DFT results

Ni3Ru4Ir (P2/m) | r2SCAN+rVV10 | cell volume per atom: 12.5 A^3/atom
Pd4Nb4Si3Ge (Pm) | PBEsol | cell volume per atom: 15.0 A^3/atom
Ag2Cu3Pd4 (Immm) | PBEsol | cell volume per atom: 14.0 A^3/atom
Zn3Cd2Mg3O8 (Cm) | WC | cell volume per atom: 13.0 A^3/atom
Pt3Co (P4/nmm) | PBEsol | cell volume per atom: 14.0 A^3/atom; vs experimental value: Pt3Co (Pm-3m): volume = 14.06 Å³/atom (diffraction)
gold (Au) (Fm-3m), biaxial ε∥ = -1.5%, (111) plane | PET-OMAD-S (machine-learned potential) | cell volume per atom: 16.8 A^3/atom; vs experimental value: unstrained Au (Fm-3m): volume = 16.88 Å³/atom (293 K, diffraction)
ZrBiLaBaO6 (R3) | r²SCAN | cell volume per atom: 16.7 A^3/atom
InPdCoHf (F-43m) | MACE-MPA-0 (machine-learned potential) | cell volume per atom: 16.5 A^3/atom
In5Au3Ni3Pd (P3m1) | PBEsol | cell volume per atom: 18.7 A^3/atom
Nb3Sb2 (R-3m), 1 GPa | r2SCAN+D3(BJ)-ATM | cell volume per atom: 21.0 A^3/atom
W2ZrNbC4 (P2/m) | MACE-MPA-0 (machine-learned potential) | cell volume per atom: 11.2 A^3/atom
phosphorus(III) fluoride (PF3) (P63), 4 GPa | r2SCAN+D3(BJ) | cell volume per atom: 12.9 A^3/atom